First-principles data

With r²SCAN, we obtain for CeWO4Cl (Pc) a volume per atom of 15.8 Å^3/atom. In experiments on it, the volume is 15.78 Å³/atom (298 K, diffraction).
Calculations on the Fe-Co-Ga compound Fe2CoGa (F-43m) with RPBE yield a volume per atom of 12.2 Å^3/atom. In the lab, Fe2CoGa (Fm-3m) shows a volume of 11.99 Å³/atom (diffraction).
With HSE, we obtain for α-tetraphosphorus trisulfide (remark: it relaxed far from the starting structure) a volume per atom of 32.9 Å^3/atom. As measured, it has a volume of 24.29 Å³/atom (diffraction).
With RPBE, we obtain for BiTeCl (P63mc) a volume per atom of 43.7 Å^3/atom.
With vdW-DF2, we obtain for 9R-barium ruthenium trioxide (R-3m) a volume per atom of 15.0 Å^3/atom. Experiment gives BaRuO3 (R-3m) a volume of 13.78 Å³/atom (diffraction).
Calculations on AlVTe2O8 (P2_1/c) with GGA-PBE yield a volume per atom of 14.0 Å^3/atom. Experimentally, AlVTe2O8 (P21/c) has a volume of 13.05 Å³/atom (298 K, diffraction).
With vdW-DF-cx, we obtain for gallium molybdenum sulfide (GaMo4S8) (F-43m) a volume per atom of 17.5 Å^3/atom. When it is measured, the volume is 17.77 Å³/atom (diffraction).
With GGA-PBE, we obtain for ilmenite-type manganese(II) titanate a volume per atom of 10.9 Å^3/atom. Experimentally, it has a volume of 10.89 Å³/atom (diffraction).
Calculations on aragonite-type strontium carbonate with HSEsol yield a volume per atom of 12.6 Å^3/atom. When it is measured, the volume is 12.76 Å³/atom (diffraction).
With PET-MAD (a learned potential that was trained on r2SCAN), at its own relaxed structure and not DFT's, we obtain for the Hf-Au compound HfAu (P4/nmm) a volume per atom of 19.3 Å^3/atom.
With optB86b-vdW, we obtain for Heusler Co2TiSn (Fm-3m) a volume per atom of 13.8 Å^3/atom. Experimentally, it has a volume of 13.96 Å³/atom (diffraction).
Calculations on Mn5Si3-type Y5Si3 with vdW-DF2 yield a volume per atom of 25.8 Å^3/atom.
Calculations on hexagonal Laves phase LaOs2 with revPBE+D3 yield a volume per atom of 18.7 Å^3/atom. As measured, LaOs2 (Fd-3m) has a volume of 19.29 Å³/atom (diffraction).
Calculations on chalcopyrite ZGP with rVV10 yield a volume per atom of 20.8 Å^3/atom. As measured, it has a volume of 20.05 Å³/atom (diffraction).
With DFT-LDA, we obtain for thallium lead telluride (Tl4PbTe3) (I4/mcm) a volume per atom of 30.0 Å^3/atom. When it is measured, the volume is 31.96 Å³/atom (diffraction).
Calculations on barium indium oxide (BaIn2O4) (P2_1/c) with rVV10 yield a volume per atom of 15.4 Å^3/atom. As measured, it has a volume of 14.68 Å³/atom (diffraction).